Computed values

* Bi₂CdS₄ (space group C2/m, #12): r²SCAN+D4 calculated band-gap energy 1.67 eV
* cubic Laves phase LaRh₂: revPBE formation enthalpy -0.67 eV per atom
* K₂Te (space group Fm-3m, #225): r²SCAN+D3 formation enthalpy -1.23 eV per atom
* CuSiO₃·H₂O (space group R-3, #148): r²SCAN+rVV10 cohesive energy E_coh 4.85 eV per atom
* LaPdBi (space group F-43m): SCAN C33 143 GPa, C44 31.9 GPa, C66 31.9 GPa
* B₃Ca₄LaO₁₀ (space group Cm, #8): vdW-DF-cx isotropic modulus of rigidity 38.5 GPa, isotropic Young's modulus 102 GPa, ν (polycrystalline) 0.328, C11 152 GPa, C12 65.9 GPa, C13 83.0 GPa
* InLi (space group Fd-3m, #227): AM05 isotropic modulus of rigidity 13.6 GPa, isotropic Young's modulus 36.3 GPa, ν (polycrystalline) 0.336, C11 41.3 GPa, C12 34.7 GPa, C13 34.7 GPa; vs measured: C11 = 55.89 GPa (single crystal, 293 K, ultrasonic), C12 = 41.69 GPa (single crystal, 293 K, ultrasonic)
* BaIn₂O₄ (space group P2₁/c, #14), single point on the r2SCAN geometry: r²SCAN with spin-orbit coupling calculated min. direct gap 1.86 eV; vs measured: band gap = 2.8 eV (monoclinic, powder, diffuse reflectance)
* 9R-BaO₃Ru: PBE volume per atom 14.1 A^3/atom; vs measured: volume = 13.78 Å³/atom (diffraction)
* CeIn₃ (space group Pm-3m, #221): rev-vdW-DF2 (remark: in its own antiferromagnetic order) net magnetization 0.00 Bohr magnetons per atom
* BaV2O6·H2O (space group P212121): vdW-DF2 C33 35.3 GPa, C44 13.1 GPa, C66 24.8 GPa
* Br₅Nb (space group P-1, #2): HSE06 calculated min. direct gap 2.72 eV
* MAX-phase AlNTi₂: rVV10 C33 290 GPa, C44 127 GPa, C66 120 GPa
* AlC₃Ta₄ MAX phase: optB86b-vdW formation enthalpy -0.57 eV per atom
* Bi₂Ga₄O₉ (space group Pbam, #55): PBEsol formation enthalpy -1.72 eV per atom
* rock-salt NaF (space group Fm-3m): r2SCAN (remark: without LO-TO splitting) highest optical phonon frequency at Γ 262 1/cm; vs measured: highest zone-centre phonon = 250.5 cm⁻¹
* orthorhombic GePd: HSE06+D3 volume per atom 15.3 A^3/atom; vs measured: volume = 15.75 Å³/atom (diffraction)
* hcp Tc (space group P63/mmc): r2SCAN isotropic modulus of rigidity 131 GPa, isotropic Young's modulus 346 GPa, ν (polycrystalline) 0.319, C11 507 GPa, C12 254 GPa, C13 193 GPa; vs measured: shear modulus = 123 GPa (hcp, polycrystal, 298 K), Young's modulus = 322 GPa (hcp), Poisson's ratio = 0.309 (hcp, polycrystal, 298 K)
* benitoite (BaO₉Si₃Ti): BEEF-vdW volume per atom 13.8 A^3/atom; vs measured: volume = 13.31 Å³/atom (diffraction)
* Li(H2SeO3)(HSeO3) (space group Pc), on the r2SCAN structure: HSE06 with spin-orbit coupling calculated min. direct gap 5.94 eV; vs measured: optical gap = 4.9 eV (single crystal, 298 K, approximate value, optical absorption edge)
* Ba₃Se₉Ta₂ (space group P2₁/c, #14): PBE formation enthalpy -1.29 eV per atom
* rocksalt OV: B3LYP (remark: in its own antiferromagnetic order) net magnetization 0.00 Bohr magnetons per atom
* Ni₃₁Si₁₂ (space group P321, #150): r²SCAN+rVV10 net magnetization 0.00 Bohr magnetons per atom
* PdSn2 (space group I41/acd): PBE cell parameter a 6.593 angstrom, cell length c 24.873 angstrom; vs measured: a = 6.492, c = 24.363 Å (tetragonal, powder XRD)
* AgAsSe₂ (space group R-3m, #166): vdW-DF2 volume per atom 24.7 A^3/atom; vs measured: volume = 22.54 Å³/atom (diffraction)
* O₁₁Pr₂Te₄ (space group C2/c, #15): r2SCAN formation enthalpy -1.97 eV per atom
* Mn5Si3-type Zr5Si3 (space group P63/mcm): RPBE formation enthalpy -0.81 eV per atom; vs measured: formation enthalpy = -613 kJ/mol
* Cs2SnP2Se6 (space group P21/c): r2SCAN cohesive energy E_coh 3.14 eV per atom
* Ni₃Sn₄ (space group C2/m, #12): PBE isotropic modulus of rigidity 47.7 GPa, isotropic Young's modulus 123 GPa, ν (polycrystalline) 0.292, C11 175 GPa, C12 64.2 GPa, C13 60.9 GPa; vs measured: shear modulus = 45 GPa, Young's modulus = 133.3 GPa (293 K, static compression test), Poisson's ratio = 0.33 (298 K)
* filled skutterudite Fe₄P₁₂Pr: PBE+U compression modulus 140 GPa
* AuLa (space group Pnma, #62): vdW-DF3-opt2 cell parameter a 7.530 angstrom, unit-cell parameter b 4.851 angstrom, cell length c 5.920 angstrom; vs measured: a = 7.605 Å (single crystal, 295 K, single-crystal X-ray diffraction, on the paper's own axes)
* inverse spinel Fe₂MgO₄ (space group Imma, #74), geometry optimized at the r²SCAN-D4 level: HSE06 (remark: on the structure from r²SCAN+D4) clamped-ion dielectric permittivity ε(∞) 4.69